WC gives delafossite PtCoO2 (+2.4% biaxial strain in the (0001) plane) a theoretical band gap of 0.00 eV. In the lab, unstrained PtCoO2 (delafossite 3R, R-3m) shows a band gap of 0 eV (metallic, no gap).
BLYP predicts that the strontium scandium indium oxide Sr2Sc3InO8 in Cm has a theoretical band gap of 3.10 eV.
HSE06 gives Hf3Mo2Pd in P4/mmm a theoretical band gap of 0.00 eV.
r2SCAN+D3(BJ) predicts that InAl5As3P3 in P3m1 has a theoretical band gap of 0.99 eV.
r²SCAN predicts that the yttrium indium copper oxide YInCu2O4 in R-3m (2 + 2 superlattice) has a theoretical band gap of 0.77 eV.
PBEsol predicts that Eu4O4SeS in C2/m has a theoretical band gap of 0.00 eV.
GW (G0W0@r2SCAN) predicts that Zn4S3Te in Cm has a theoretical band gap of 2.20 eV.
LDA gives K2HSeI in P21/m a theoretical band gap of 3.05 eV.
HSE06 predicts that Re2FeAl in Pmmm has a theoretical band gap of 0.00 eV.
HSE06 predicts that K2TeS2 in Cmc21 (on the lattice of Rb2TeS2) has a theoretical band gap of 1.91 eV.
PBEsol gives TiNb2CN2 in I4/mmm a theoretical band gap of 0.00 eV.
HSE06 predicts that FrRbAg2Se2 in C2/m has a theoretical band gap of 1.01 eV.
r²SCAN predicts that AuPt2Zn in I-4m2 (-1% biaxial strain in the (001) plane) has a theoretical band gap of 0.00 eV.
HSE06 gives La4Ni3PtBi4 in P-43m a theoretical band gap of 0.35 eV.
HSE06 predicts that AgZn2GaSe4 in I-42m has a theoretical band gap of 1.78 eV.
r2SCAN+D4 gives BiSb3O8 in C2 (+2% biaxial strain in the (001) plane) a theoretical band gap of 2.93 eV.
TASK gives the magnesium gallium oxide MgGa4O7 in C2/c (at 6 GPa) a theoretical band gap of 4.83 eV.
PBEsol predicts that InAl2PAs2 in I-4m2 has a theoretical band gap of 1.17 eV.
r2SCAN+SOC predicts that the lutetium carbide Lu3C2 in P-3m1 (on the lattice of Y3C2) has a theoretical band gap of 0.00 eV.
MS-PBEl predicts that MnVFe10 intermetallic in C2/m (remark: doubtful) has a theoretical band gap of 0.00 eV.
HSE06 predicts that MgHg2ZnTe4 in P3m1 (on the lattice of CdHg2ZnTe4) has a theoretical band gap of 0.82 eV.
HISS predicts that TaW2 intermetallic in Fd-3m (on the lattice of TaV2) has a theoretical band gap of 0.00 eV.
LC-ωPBE predicts that the indium gallium phosphide In2GaP3 in R3 has a theoretical band gap of 6.26 eV.
BLYP predicts that the calcium niobium oxide Ca2Nb2O7 in Cmc21 has a theoretical band gap of 2.96 eV. Experiment gives Ca2Nb2O7 (phase not stated) a band gap of 4.3 eV (powder).